potassium sodium gallium oxide KNaGa2O4 (No. 5) by HSE06 hybrid DFT -> calculated band gap 4.5 eV
MgBe31C16 (I-43m) by HSE06 hybrid DFT -> calculated band gap 1.9 eV
Mg8Hg3MoSbTe11 (P1) by HSE06 hybrid DFT -> calculated band gap 0.9 eV
LiHgZnInSe2S2 (No. 1) by G0W0 with spin-orbit coupling -> calculated band gap 2.3 eV
ZnBeTe2 (I-42d) by r2SCAN meta-GGA -> calculated band gap 2.4 eV
MgAl2SnAs4 (I-4) by HSE06 hybrid DFT -> calculated band gap 1.5 eV
BiAlF6 (R-3) by HSE06 hybrid DFT -> calculated band gap 6.9 eV
CaTeF6 (No. 225) by r²SCAN0 -> calculated band gap 6.8 eV
lutetium scandium oxide Lu3ScO6 (No. 148) by HSE06 hybrid DFT -> calculated band gap 6.1 eV
rubidium vanadium oxide RbVO3 (No. 57) by r2SCAN meta-GGA -> calculated band gap 3.5 eV; vs lab value: band gap 3.1 eV (powder, 295 K, diffuse reflectance)
intermetallic Zr5Al4 (No. 193) by r2SCAN meta-GGA -> calculated band gap 0.0 eV
Rb2ZnSe2 (Ibam) by HSE06 hybrid DFT -> calculated band gap 3.2 eV
lanthanum vanadium oxide LaV3O9 (No. 11) by HSE06 hybrid DFT -> calculated band gap 4.2 eV
cesium thorium titanium selenide Cs24Th11TiSe36 (No. 8) by HSEsol -> calculated band gap 2.4 eV
tungsten nitride WN2 (No. 187) by r2SCAN meta-GGA -> calculated band gap 1.2 eV
Na2Ge2O5 (Pbca) by HSE06 hybrid DFT -> calculated band gap 4.6 eV
AcSCl (R-3m) by r²SCAN+rVV10 -> calculated band gap 3.7 eV
WSeS (No. 58) by HSE06 hybrid DFT -> calculated band gap 1.5 eV; vs lab value: WSeS (P3m1): optical gap 1.9 eV (film, 1 layer, 0 K, photoluminescence)
trigonal BaSi2 (P-3m1) by r²SCAN+rVV10 -> calculated band gap 0.0 eV; vs lab value: BaSi2 (Pnma): band gap 1.24 eV (diffuse reflectance)
Si6Se (No. 51) by HSE06 hybrid DFT -> calculated band gap 0.2 eV
(C6H10N2)Br2 (No. 2) by HSE06 hybrid DFT -> calculated band gap 4.7 eV
silver tungsten telluride Ag2WTe4 (No. 121) by HSE06 with spin-orbit coupling -> calculated band gap 0.8 eV
VSbO5 (P21) by r²SCAN+U+rVV10 -> calculated band gap 2.9 eV
Li2La3AlTa2O12 (I41/acd) by HSE06 hybrid DFT -> calculated band gap 5.8 eV
Zn3GaS4Br (I-4) by HSE06 hybrid DFT -> calculated band gap 2.5 eV
spinel CdIn2S4 by DD-r²SCANH with spin-orbit coupling -> calculated band gap 2.7 eV; vs lab value: band gap 2.3 eV (spinel)
cesium sodium telluride CsNaTe (No. 129) by HSEsol -> calculated band gap 2.8 eV
Y23HfTaMo3O48 (No. 1) by r2SCAN meta-GGA -> calculated band gap 2.6 eV
Ca7Mg2Sb2Te6 (No. 164) by HSE06 hybrid DFT -> calculated band gap 1.7 eV
K2PdAs2S5 (No. 63) by r2SCAN meta-GGA -> calculated band gap 1.4 eV
barium thorium oxide BaThO3 (No. 62) by HSE06 hybrid DFT -> calculated band gap 5.5 eV
BaZn3(NH2)3ClF4 (No. 1) by HSE06 hybrid DFT -> calculated band gap 4.6 eV